Simulation summary

DFT-PBEsol gives the (110) surface plane of galena (lead sulfide) (Fm-3m, no. 225) (8.5 Å slab) a VBM depth below vacuum of 4.72 eV. Measurements on PbS (Fm-3m) find an ionisation energy of 5 eV (photoemission threshold).
HSE06@PBE gives a sheet of Bi3SbS3Te3 (remark: doubtful) a VBM depth below vacuum of 6.00 eV.
PBEsol+D3(BJ) predicts that a sheet of GaSBr has a VBM depth below vacuum of 6.25 eV.
HSE06@PBE predicts that a sheet of r-boron nitride (5 layers thick) (remark: doubtful) has a VBM depth below vacuum of 6.13 eV.
rSCAN gives a sheet of beryllium chloride (P-3m1, no. 164) (4 layers thick) a VBM depth below vacuum of 8.02 eV.
DFT-PBE predicts that zinc telluride(110) (4.4 Å slab) has a VBM depth below vacuum of 5.40 eV. Measurements on it find an ionisation energy of 5.75 eV ((110) face).
DFT-PBEsol predicts that the (11-20) surface of InGaAsP (P3m1) (4.1 Å film) has a VBM depth below vacuum of 5.47 eV.
WC gives gallium phosphide(110) (9.6 Å slab) a VBM depth below vacuum of 5.35 eV. In experiments on the (110) surface of GaP (F-43m), the ionisation energy is 6.01 eV ((110) face).
DFT-PBE gives the (11-20) surface of ZnSiN2 (R3m) (7.6 Å film) a VBM depth below vacuum of 5.52 eV.
HSE06@PBE gives MgZnO2(11-20) (R-3m, no. 166) (9.0 Å slab) a VBM depth below vacuum of 6.21 eV.
DFT-PBEsol gives Cu2InAlO4(11-20) (R-3m, no. 166) (6.1 Å slab) a VBM depth below vacuum of 4.64 eV.
DFT-PBEsol predicts that a (001) film of aluminum tantalate (approximately 10 Å thick, with Te on the outermost O sites) has a VBM depth below vacuum of 4.57 eV.
vdW-DF-C09 predicts that RhMnS4(010) (P2_1/c, no. 14) (11.0 Å slab) (remark: doubtful) has a VBM depth below vacuum of 4.93 eV.
DFT-HSE06 gives potassium cadmium trichloride(010) (Pnma, no. 62) (8.1 Å slab) a VBM depth below vacuum of 8.11 eV.
optB88-vdW gives Ge3Si(11-20) (P3m1, no. 156) (6.0 Å film with H-terminated surfaces) a VBM depth below vacuum of 5.28 eV.
DFT-PBEsol predicts that Mg2ZnO3(001) (C2/m, no. 12) (11.3 Å slab) has a VBM depth below vacuum of 5.63 eV.
HSE06@PBE predicts that a sheet of SnGeSe2 has a VBM depth below vacuum of 4.57 eV.
DFT-PBE predicts that ScAlN2(11-20) (R-3m, no. 166) (4.6 Å slab) has a VBM depth below vacuum of 3.64 eV.
PBE+D3(BJ) predicts that a sheet of InGaSSe (R3m, no. 160) (2 layers thick) (remark: doubtful) has a VBM depth below vacuum of 6.18 eV.
WC predicts that a sheet of BiSbI6 has a VBM depth below vacuum of 6.38 eV.
WC gives a sheet of SnBiSbTe4 (R3m) (2 layers) (remark: doubtful) a VBM depth below vacuum of 4.77 eV.
DFT-PBE predicts that a (001) film of Sc2InN3 (about 10 Å thick ({110} on the underlying cubic axes), with Al for the outermost Sc) has a VBM depth below vacuum of 4.82 eV.
DFT-HSE06 predicts that the (110) surface of KAlTi2O6 (Amm2) (6.4 Å film) has a VBM depth below vacuum of 4.59 eV.
DFT-PBEsol gives PbCdTe2(11-20) (R-3m, no. 166) (8.8 Å slab) a VBM depth below vacuum of 4.72 eV.